DFT results

As measured, K4CdAs2 (R-3m) has a = 5.797, c = 27.724 Å (diffraction).
Task: estimate the DFT (r2SCAN) result for K4CdAs2 (R-3m).
Answer: a 5.785 angstrom, length of lattice vector c 27.85 angstrom, crystal density 2.584 g cm⁻³ and average nearest-neighbor distance 2.995 angstrom

In the lab, TiC (NaCl type, Fm-3m) at ambient pressure shows a = 4.319 Å. In the lab, TiC (cubic, Fm-3m) at ambient pressure shows a density of 4.92 g/cm³ (theoretical).
Task: estimate the DFT (PBEsol) result for cubic TiC (3 GPa).
Answer: a 4.278 angstrom, crystal density 5.081 g cm⁻³, average nearest-neighbor distance 2.139 angstrom, minimum first-shell coordination distance d_min of C 2.139 angstrom, longest C bond length in the first coordination shell 2.139 angstrom and volume change -1.089 %

Measurements on Al (Fm-3m) at ambient pressure find a = 4.05 Å (298 K, 99.996% purity) and a density of 2.7 g/cm³ (cast).
Q: What does DFT (PBEsol) give for Al (15 GPa)?
A: The a is 3.839 angstrom, the crystal density is 3.167 g cm⁻³, the average nearest-neighbor distance is 2.715 angstrom, the minimum first-shell coordination distance d_min of Al is 2.715 angstrom, the longest Al bond length in the first coordination shell is 2.715 angstrom and the volume change is -12.53 %.

In experiments on Zn2CaSb2 (trigonal CaAl2Si2 type, P-3m1) at ambient pressure, a = 4.434, c = 7.449 Å (173 K, single crystal x-ray diffraction).
Task: estimate the DFT (r2SCAN) result for trigonal Zn2CaSb2 (P-3m1) (0.5 GPa).
Answer: a 4.428 angstrom, length of lattice vector c 7.431 angstrom, crystal density 5.452 g cm⁻³, average nearest-neighbor distance 2.786 angstrom, minimum first-shell coordination distance d_min of Ca 3.197 angstrom and longest Ca bond length in the first coordination shell 3.197 angstrom

Measurements on unstrained Re (hcp, P63/mmc) find a = 2.761, c = 4.458 Å (X-ray diffraction) and a density of 21 g/cm³ (293 K).
Q: What does DFT (PBEsol) give for hcp Re ((0001)-plane biaxial strain: -1.2%)?
A: The a is 2.718 angstrom, the length of lattice vector c is 4.475 angstrom, the crystal density is 21.61 g cm⁻³, the average nearest-neighbor distance is 2.718 angstrom, the minimum first-shell coordination distance d_min of Re is 2.718 angstrom and the longest Re bond length in the first coordination shell is 2.733 angstrom.

Measurements on unstrained PdTe (NiAs type, P63/mmc) find a = 4.152, c = 5.672 Å (298 K). Measurements on unstrained PdTe (kotulskite, nickeline type, P63/mmc) find a density of 9.18 g/cm³.
Task: estimate the DFT (PBEsol) result for kotulskite (PdTe) (P63/mmc) (-2.4% uniaxial strain along [0001]).
Answer: a 4.192 angstrom, length of lattice vector c 5.478 angstrom, crystal density 9.323 g cm⁻³, average nearest-neighbor distance 2.760 angstrom, minimum first-shell coordination distance d_min of Te 2.781 angstrom and longest Te bond length in the first coordination shell 2.781 angstrom

In the lab, Ge (cubic, Fd-3m) at ambient pressure shows a density of 5.323 g/cm³ (298 K). In the lab, Ge (diamond, Fd-3m) at ambient pressure shows a = 5.65 Å (290 K).
Task: estimate the DFT (PBEsol) result for Ge (4.5 GPa).
Answer: a 5.564 angstrom, crystal density 5.602 g cm⁻³, average nearest-neighbor distance 2.409 angstrom, minimum first-shell coordination distance d_min of Ge 2.409 angstrom, longest Ge bond length in the first coordination shell 2.409 angstrom and volume change -5.642 %

As measured, Ca2ZnN2 (I4/mmm) has a = 3.583, c = 12.658 Å.
Task: estimate the DFT (PBEsol) result for Ca2ZnN2 (I4/mmm).
Answer: a 3.550 angstrom, length of lattice vector c 12.46 angstrom, crystal density 3.670 g cm⁻³, average nearest-neighbor distance 2.044 angstrom, minimum first-shell coordination distance d_min of Zn 1.824 angstrom and longest Zn bond length in the first coordination shell 1.824 angstrom

In the lab, KCl (Fm-3m) shows a = 6.29 Å (face-centered cubic, powder) and a density of 1.99 g/cm³ (300 K).
Task: estimate the DFT (PBEsol) result for KCl.
Answer: a 6.247 angstrom, crystal density 2.031 g cm⁻³, average nearest-neighbor distance 3.123 angstrom and avg. distance from Cl to its 6 NNs 3.123 angstrom

Experimentally, Mg3Sb2 (α, La2O3 type, P-3m1) at ambient pressure has a = 4.582, c = 7.243 Å. Experimentally, Mg3Sb2 (α, P-3m1) at ambient pressure has a density of 4.088 g/cm³.
Q: What does DFT (PBEsol) give for trigonal Mg3Sb2 (P-3m1) (2 GPa)?
A: The a is 4.497 angstrom, the length of lattice vector c is 7.080 angstrom, the crystal density is 4.238 g cm⁻³, the average nearest-neighbor distance is 2.842 angstrom, the minimum first-shell coordination distance d_min of Mg is 2.794 angstrom and the longest Mg bond length in the first coordination shell is 3.200 angstrom.

In the lab, RuAl (Pm-3m) shows a = 2.992 Å (quoted from Fleischer et al.) and a density of 7.95 g/cm³ (B2).
Q: What does DFT (PBEsol) give for B2 RuAl (Pm-3m)?
A: The a is 2.976 angstrom, the crystal density is 8.068 g cm⁻³, the average nearest-neighbor distance is 2.577 angstrom, the minimum first-shell coordination distance d_min of Al is 2.577 angstrom and the longest Al bond length in the first coordination shell is 2.577 angstrom.

In experiments on NiB (CrB type, Cmcm) at ambient pressure, the density is 7.13 g/cm³. In experiments on NiB (oC8, Cmcm), a = 2.93 Å (on the paper's own axes).
Q: What does DFT (PBEsol) give for CrB-type NiB (6 GPa)?
A: The a is 2.867 angstrom, the cell parameter along the b axis is 7.267 angstrom, the length of lattice vector c is 2.949 angstrom, the crystal density is 7.512 g cm⁻³, the average nearest-neighbor distance is 1.923 angstrom and the minimum first-shell coordination distance d_min of Ni is 2.067 angstrom.

In the lab, Na (bcc, Im-3m) at ambient pressure shows a = 4.225 Å (at low temperature). In the lab, Na (cubic, Im-3m) at ambient pressure shows a density of 0.971 g/cm³ (298 K).
Q: What does DFT (PBEsol) give for cubic Na (Im-3m) (4 GPa)?
A: The a is 3.784 angstrom, the crystal density is 1.409 g cm⁻³, the average nearest-neighbor distance is 3.277 angstrom, the minimum first-shell coordination distance d_min of Na is 3.277 angstrom, the longest Na bond length in the first coordination shell is 3.277 angstrom and the volume change is -25.59 %.

Q: What does DFT (PBEsol) give for rhombohedral ZnGeN2 (R-3m) ((0001)-plane biaxial strain: -1%)?
A: The a is 2.925 angstrom, the length of lattice vector c is 15.12 angstrom, the crystal density is 7.382 g cm⁻³, the average nearest-neighbor distance is 2.065 angstrom, the minimum first-shell coordination distance d_min of Ge is 2.020 angstrom and the longest Ge bond length in the first coordination shell is 2.020 angstrom.

In the lab, unstrained SrS (Fm-3m) shows a = 6.02 Å. In the lab, unstrained SrS (cubic, Fm-3m) shows a density of 3.67 g/cm³ (theoretical density).
Q: What does DFT (PBEsol) give for rocksalt SrS (Fm-3m) ((111)-plane biaxial strain: +3%)?
A: The a is 6.040 angstrom, the crystal density is 3.615 g cm⁻³, the average nearest-neighbor distance is 3.020 angstrom, the minimum first-shell coordination distance d_min of S is 3.020 angstrom, the longest S bond length in the first coordination shell is 3.020 angstrom and the strain perpendicular to the (111) plane is -2.486 %.

Experiment gives unstrained HgNa2O2 (I4/mmm) a = 3.42 Å.
Q: What does DFT (PBEsol) give for tetragonal HgNa2O2 (I4/mmm) ((001)-plane biaxial strain: -1.5%)?
A: The a is 3.357 angstrom, the length of lattice vector c is 13.36 angstrom, the crystal density is 6.143 g cm⁻³, the average nearest-neighbor distance is 2.126 angstrom and the strain perpendicular to the (001) plane is 0.416 %.

As measured, unstrained CaS (Fm-3m) has a = 5.689 Å (powder, X-ray diffraction). As measured, unstrained CaS (cubic, Fm-3m) has a density of 2.59 g/cm³ (298 K).
Q: What does DFT (PBEsol) give for rocksalt CaS ((111)-plane biaxial strain: +0.8%)?
A: The a is 5.660 angstrom, the crystal density is 2.643 g cm⁻³, the average nearest-neighbor distance is 2.830 angstrom, the minimum first-shell coordination distance d_min of Ca is 2.830 angstrom, the longest Ca bond length in the first coordination shell is 2.830 angstrom and the strain perpendicular to the (111) plane is -0.595 %.

Experimentally, RbBr (Fm-3m) has a = 6.86 Å and a density of 3.35 g/cm³ (cubic, 298 K).
Q: What does DFT (PBEsol) give for rock-salt RbBr (Fm-3m)?
A: The a is 6.844 angstrom, the crystal density is 3.427 g cm⁻³, the average nearest-neighbor distance is 3.422 angstrom and the avg. distance from Br to its 6 NNs is 3.422 angstrom.

Task: estimate the DFT (PBEsol) result for GaAl2BN4 (I-42m).
Answer: a 4.243 angstrom, length of lattice vector c 8.319 angstrom, crystal density 4.224 g cm⁻³ and average nearest-neighbor distance 1.722 angstrom

Task: estimate the DFT (PBEsol) result for trigonal AlCuAg2 (P3m1).
Answer: a 2.834 angstrom, length of lattice vector c 8.669 angstrom, crystal density 8.431 g cm⁻³ and average nearest-neighbor distance 2.624 angstrom

Experimentally, YKS2 (R-3m) at ambient pressure has a = 4.022, c = 21.884 Å (293 K, diffraction).
Q: What does DFT (PBEsol) give for rhombohedral YKS2 (R-3m) (6 GPa)?
A: The a is 3.870 angstrom, the length of lattice vector c is 20.87 angstrom, the crystal density is 3.535 g cm⁻³, the average nearest-neighbor distance is 2.759 angstrom, the minimum first-shell coordination distance d_min of S is 2.679 angstrom and the longest S bond length in the first coordination shell is 2.679 angstrom.

Experiment gives unstrained MgB2 (P6/mmm) a density of 2.62 g/cm³ (X-ray density). Experiment gives unstrained MgB2 (hexagonal, P6/mmm) a = 3.086, c = 3.521 Å (powder, 300 K, diffraction).
Task: estimate the DFT (PBEsol) result for AlB2-type MgB2 (P6/mmm) (uniaxial strain ε = +1.6% along [0001]).
Answer: a 3.062 angstrom, length of lattice vector c 3.547 angstrom, crystal density 2.648 g cm⁻³, average nearest-neighbor distance 2.013 angstrom, minimum first-shell coordination distance d_min of Mg 2.504 angstrom and longest Mg bond length in the first coordination shell 2.504 angstrom

Task: estimate the DFT (PBEsol) result for trigonal ZnCdS2 (P3m1).
Answer: a 3.937 angstrom, length of lattice vector c 6.532 angstrom, crystal density 4.580 g cm⁻³ and average nearest-neighbor distance 2.373 angstrom

Task: estimate the DFT (PBEsol) result for tetragonal AlBP2 (P-4m2) (15 GPa).
Answer: a 3.335 angstrom, length of lattice vector c 5.090 angstrom, crystal density 2.926 g cm⁻³, average nearest-neighbor distance 2.036 angstrom, minimum first-shell coordination distance d_min of B 1.966 angstrom and longest B bond length in the first coordination shell 1.966 angstrom

Measurements on unstrained NaInSe2 (R-3m) find a = 3.972, c = 20.89 Å (diffraction).
Q: What does DFT (PBEsol) give for NaInSe2 (R-3m) (-1.2% biaxial strain in the (0001) plane)?
A: The a is 3.921 angstrom, the length of lattice vector c is 21.04 angstrom, the crystal density is 5.258 g cm⁻³, the average nearest-neighbor distance is 2.807 angstrom, the minimum first-shell coordination distance d_min of Na is 2.989 angstrom and the longest Na bond length in the first coordination shell is 2.989 angstrom.

In experiments on TaP (I41md), a = 3.318, c = 11.339 Å (295 K, powder X-ray diffraction) and the density is 11.1 g/cm³.
Task: estimate the DFT (PBEsol) result for tetragonal TaP (I41md).
Answer: a 3.312 angstrom, length of lattice vector c 11.28 angstrom, crystal density 11.38 g cm⁻³, average nearest-neighbor distance 2.510 angstrom and avg. distance from Ta to its 6 NNs 2.517 angstrom

Experiment gives SiC (6H, P63mc) at ambient pressure a density of 3.22 g/cm³ (ceramic, 298 K, hot-pressed SiC-N grade, minor sintering additives, about 0.6 wt% O).
Q: What does DFT (PBEsol) give for trigonal SiC (P3m1) (2.5 GPa)?
A: The a is 3.069 angstrom, the length of lattice vector c is 12.55 angstrom, the crystal density is 3.251 g cm⁻³, the average nearest-neighbor distance is 1.879 angstrom, the minimum first-shell coordination distance d_min of Si is 1.878 angstrom and the longest Si bond length in the first coordination shell is 1.887 angstrom.

Q: What does DFT (PBEsol) give for orthorhombic Al3P2As (Imm2)?
A: The a is 3.920 angstrom, the cell parameter along the b axis is 11.75 angstrom, the length of lattice vector c is 5.536 angstrom, the crystal density is 2.837 g cm⁻³ and the average nearest-neighbor distance is 2.382 angstrom.

In experiments on Cu (fcc, Fm-3m) at ambient pressure, a = 3.61 Å (298 K) and the density is 8.92 g/cm³ (298 K).
Q: What does DFT (PBEsol) give for Cu (4.5 GPa)?
A: The a is 3.534 angstrom, the crystal density is 9.559 g cm⁻³, the average nearest-neighbor distance is 2.499 angstrom, the minimum first-shell coordination distance d_min of Cu is 2.499 angstrom, the longest Cu bond length in the first coordination shell is 2.499 angstrom and the volume change is -2.482 %.

As measured, unstrained BPO4 (high-cristobalite type, I-4) has a density of 2.76 g/cm³ (flotation). As measured, unstrained BPO4 (tetragonal, ordered low-cristobalite superstructure, I-4) has a = 4.34, c = 6.65 Å (293 K, powder X-ray diffraction with LaB6 standard).
Q: What does DFT (r2SCAN) give for cristobalite-like BPO4 ((001)-plane biaxial strain: +1%)?
A: The a is 4.398 angstrom, the length of lattice vector c is 6.624 angstrom, the crystal density is 2.742 g cm⁻³, the average nearest-neighbor distance is 1.475 angstrom, the minimum first-shell coordination distance d_min of O is 1.464 angstrom and the strain perpendicular to the (001) plane is -0.556 %.

Experimentally, SnO2 (P42/mnm) has a = 4.737, c = 3.186 Å (rutile, 298 K) and a density of 7 g/cm³ (cassiterite, synthetic).
Q: What does DFT (PBEsol) give for rutile SnO2 (P42/mnm)?
A: The a is 4.773 angstrom, the length of lattice vector c is 3.217 angstrom, the crystal density is 6.830 g cm⁻³ and the average nearest-neighbor distance is 2.067 angstrom.

Measurements on CoSi2 (Fm-3m) at ambient pressure find a density of 4.9 g/cm³ (300 K). Measurements on CoSi2 (fluorite type, Fm-3m) at ambient pressure find a = 5.376 Å.
Task: estimate the DFT (PBEsol) result for fluorite-type CoSi2 (Fm-3m) (15 GPa).
Answer: a 5.196 angstrom, crystal density 5.451 g cm⁻³, average nearest-neighbor distance 2.250 angstrom, minimum first-shell coordination distance d_min of Si 2.250 angstrom, longest Si bond length in the first coordination shell 2.250 angstrom and volume change -6.439 %